Simulation summary

rhombohedral MoS2 (P = 2 GPa) was studied in vdW-DF-C09 (remark: without LO-TO splitting), where its maximum zone-center phonon frequency (no LO-TO splitting) equals 466 cm⁻¹. As measured, MoS2 (P63/mmc) at ambient pressure has a highest zone-centre phonon of 470 cm⁻¹ (300 K, infrared reflectivity).
ThP2C [R-3m] (on the lattice of ThB2C) was studied in DFT (r2SCAN) (remark: without LO-TO splitting), where its maximum zone-center phonon frequency (no LO-TO splitting) equals 1897 cm⁻¹.
Within DFT (PBEsol), δ-WN [No. 187] (+1% [1-100] uniaxial strain, lateral dimensions fixed) (remark: without LO-TO splitting) is found to have a maximum zone-center phonon frequency (no LO-TO splitting) of 478 cm⁻¹.
Within rev-vdW-DF2, AlP [No. 194] (remark: without LO-TO splitting) is found to have a maximum zone-center phonon frequency (no LO-TO splitting) of 532 cm⁻¹.
HfZrO4 [No. 115] was studied in CHGNet 0.3.0 (machine-learned potential) (remark: without LO-TO splitting), where its maximum zone-center phonon frequency (no LO-TO splitting) equals 589 cm⁻¹.
β-CoGa (biaxially strained by -4.5% in the (001) plane) was studied in DFT (PBEsol) (remark: doubtful: differences from other cells or methods may come from unequal k-meshes, smearings or other settings; without LO-TO splitting), where its maximum zone-center phonon frequency (no LO-TO splitting) equals 267 cm⁻¹.
ZrTiO4 [No. 51] (biaxially strained by -3% in the (001) plane) was studied in DFT (PBEsol) (remark: without LO-TO splitting), where its maximum zone-center phonon frequency (no LO-TO splitting) equals 735 cm⁻¹. Measurements on unstrained ZrTiO4 (alloy, Pbcn) find a highest zone-centre phonon of 799 cm⁻¹ (Raman spectroscopy).
Heusler VFe2Al (biaxially strained by -2% in the (110) plane) was studied in DFT (PBE) (remark: without LO-TO splitting), where its maximum zone-center phonon frequency (no LO-TO splitting) equals 403 cm⁻¹.